| formula | symmetry | case | theory | result | experimental value |
|---|---|---|---|---|---|
| NbO₂ (niobium dioxide) | I4₁/amd | -0.5% biaxial strain in the (110) plane | PET-OMAD-S (machine-learned potential) | energy relative to the unstrained cell 0.462 meV/atom; mean in-plane stress, positive in tension -1.254 GPa | - |
| CrSBr (chromium sulfur bromide) | - | 2D sheet, -1.2% uniaxial strain in its plane, at right angles to a shortest lattice vector | PBEsol+U | magnetic moment 1.0 μB/atom | - |
| Zn5S3SeTe | Imm2 | -1% biaxial strain in the (001) plane | LAK | energy relative to the unstrained cell 1.122 meV/atom; mean in-plane stress, positive in tension -0.852 GPa | - |
| tetragonal ZrOS | P4/nmm | - | PBE | volume 14 Å³/atom | ZrOS (P213): volume 15.40 Å³/atom (diffraction) |
| Sc3GaN4 | P4/mmm | - | r2SCAN | bulk modulus 210 GPa | - |
| IrCoAl4 | Cmmm | +1.5% uniaxial strain along [100] | MACE-MPA-0 (machine-learned potential) | volume 16 Å³/atom | - |
| AlSb (aluminum antimonide) | - | - | MACE-MPA-0+D3(BJ) (machine-learned potential) | shear modulus (Hill average) 25.43 GPa; Young's modulus (Hill average) 67.09 GPa; elastic constant C11 83.92 GPa; elastic constant C12 50.66 GPa; elastic constant C44 33.82 GPa; Poisson's ratio (Hill average) 0.319 | shear modulus 32.5 GPa (isotropic average), Young's modulus 83 GPa (polycrystal, 298 K), C11 89.4 GPa (cubic ZnS structure), C12 43.4 GPa, C44 41.6 GPa (cubic ZnS structure), Poisson's ratio 0.268 (isotropic average of measured elastic constants) |
| ordered Hf₀.₂₅Ti₀.₇₅Si₀.₇₅Ge₀.₂₅ | Pm | +2.4% biaxial strain in the (010) plane | PBE | lattice constant a 5.232 Å; lattice constant b 3.641 Å; lattice constant c 6.848 Å; density 6.096 g/cm³; mean distance to the nearest neighbour 2.549 Å; shortest distance from Ti to its first shell of neighbours 2.567 Å | - |